Simulation summary

We ran r2SCAN+rVV10 on CaAgP (P-62m) and found that its V/N is 19.6 A^3/atom. As measured, it has a volume of 19.93 Å³/atom (diffraction).
We ran r2SCAN meta-GGA on TaNi3 (Cmcm) and found that its V/N is 12.0 A^3/atom. In experiments on TaNi3 (Pmmn), the volume is 12.22 Å³/atom (diffraction).
When LiCrF4 (P2/c) is calculated with DFT (PBE), the V/N is 11.1 A^3/atom.
When Ta4NiSi (P4/mcc) is calculated with r2SCAN meta-GGA, the V/N is 15.8 A^3/atom.
When BaCa2As2 (P-3m1) is calculated with r2SCAN+rVV10, the V/N is 32.5 A^3/atom.
We ran r2SCAN meta-GGA on TlScMo2O8 (P-3m1) and found that its V/N is 18.1 A^3/atom.
When ReMn6Ir6 (P4/mmm) is calculated with r2SCAN meta-GGA, the V/N is 13.8 A^3/atom.
We ran r2SCAN+U on Ba3CoO4 (C2/c) and found that its V/N is 18.6 A^3/atom.
We ran HSE06+D3 on K2GeBr6 (Fm-3m) and found that its V/N is 29.4 A^3/atom.
When ScIr3H (Pm-3m) is calculated with r2SCAN meta-GGA, the V/N is 12.5 A^3/atom.
When Y3Pt4Al7 (Immm) is calculated with DFT (PBE), the V/N is 18.6 A^3/atom.
When ScTaFe4 (F-43m) is calculated with r2SCAN meta-GGA, the V/N is 13.9 A^3/atom.
When cubic SrTiO3 is calculated with r2SCANh, the V/N is 11.8 A^3/atom. Experiment gives SrTiO3 (Pm-3m) a volume of 11.91 Å³/atom (diffraction).
When FeAsO4 (P3121) is calculated with r2SCAN+U, the V/N is 14.7 A^3/atom. Experimentally, FeAsO4 (P21/c) has a volume of 12.36 Å³/atom (diffraction).
When FeVSiO5 (C2/c) is calculated with r2SCAN meta-GGA, the V/N is 11.1 A^3/atom.
When TiMnFe (Cmcm) (no spin) is calculated with r2SCAN meta-GGA, the V/N is 12.1 A^3/atom.
When Ca3Tl (Fm-3m) is calculated with r2SCAN meta-GGA, the V/N is 32.6 A^3/atom.
When Si4As2S11 (Amm2) is calculated with r2SCAN meta-GGA, the V/N is 29.8 A^3/atom.
When Na3MnThCl9 (P321) is calculated with r2SCAN+U+rVV10, the V/N is 26.5 A^3/atom.
When Ca3Al2B14 (I4/mmm) (no spin) is calculated with r2SCAN meta-GGA, the V/N is 11.0 A^3/atom.
We ran r2SCAN+U on NiMn2ReO6 (R3) and found that its V/N is 10.9 A^3/atom.
We ran rev-vdW-DF2 on Lu4O4TeSe (P2/m) and found that its V/N is 17.1 A^3/atom.
When HfTiCo4Si2 (P4/mmm) is calculated with r2SCAN meta-GGA, the V/N is 12.3 A^3/atom.
When Li5C3S2 (P-3m1) is calculated with DFT (PBE), the V/N is 16.0 A^3/atom.